Q: What does r2SCAN give for CsCl-type FeSi?
A: The density of states within about 0.4 eV of the Fermi level is 0.479 states/eV per atom.

Q: What does r²SCAN+rVV10 give for Fe substituting for Zn in Ag2ZnI4 (space group Pmn21) (1 in 4)?
A: The net spin moment of the cell is 4 μB and the largest spin moment on one atom is 3.492 μB.

Q: What does r2SCAN give for a neutral selenium vacancy defect (Vac_Se) (site 1 of 2) in orthorhombic ordered Cd0.4Hg0.6S0.6Se0.4 (space group Imm2, #44) (30-atom cell)?
A: The calculated widest gap near the Fermi level is 0.994 eV and the calculated gap between filled and empty levels is 0.994 eV.

Q: What does r²SCAN+SOC give for neutral nitrogen at an interstitial site (N_i) in trigonal Al3PdLa3Si2 (space group P31m, #157) (27-atom cell)?
A: The density of states within about 0.4 eV of the Fermi level is 0.417 states/eV per atom.

Q: What does r2SCAN give for a thallium-for-indium substitution (Tl_In) in TiAl3-type InPd3 (1 in 8)?
A: The substitution energy is 1.01 eV.

Q: What does PBEsol give for BaCaPt (space group P4/nmm)?
A: The lowest optical phonon at the zone centre (negative if imaginary) is 41.81 cm⁻¹.

Q: What does AM05 give for a neutral Sb-on-As antisite (site 3 of 4) in Ga2AlAs2Sb (space group Pm) (24-atom cell, from the pure elements) (remark: doubtful: it includes the strain energy of another functional's geometry)?
A: The formation energy is 0.60 eV.

Task: estimate the PBEsol result for the (100) surface of MgTi2Ga2 (space group P4/mbm) (10.4 Å film).
Answer: work function 3.80 eV

Experimentally, VN (Fm-3m) has a = 4.139 Å (powder) and a density of 6.1 g/cm³ (given as specific gravity).
Task: estimate the r2SCAN result for rock-salt VN (space group Fm-3m, #225).
Answer: lattice constant a 4.106 Å, density 6.233 g/cm³, mean distance to the nearest neighbour 2.053 Å and mean distance from V to its 6 nearest neighbours 2.053 Å

Task: estimate the r²SCAN+rVV10 result for the (10-11) surface of CaTiO3 (space group R-3) (8.7 Å film).
Answer: surface energy 1.25 J/m2

Task: estimate the r²SCAN+rVV10 result for Se substituting for Ge in orthorhombic CuGeO3 (space group Pmma) (25% Se) (remark: not the ground state).
Answer: net spin moment of the cell 4 μB and largest spin moment on one atom 0.719 μB

Q: What does PBEsol give for a (0 0 1) slab of monoclinic TaMgCaN3 (space group P2_1/m, #11) (7.7 Å film)?
A: The ionization potential is 4.92 eV.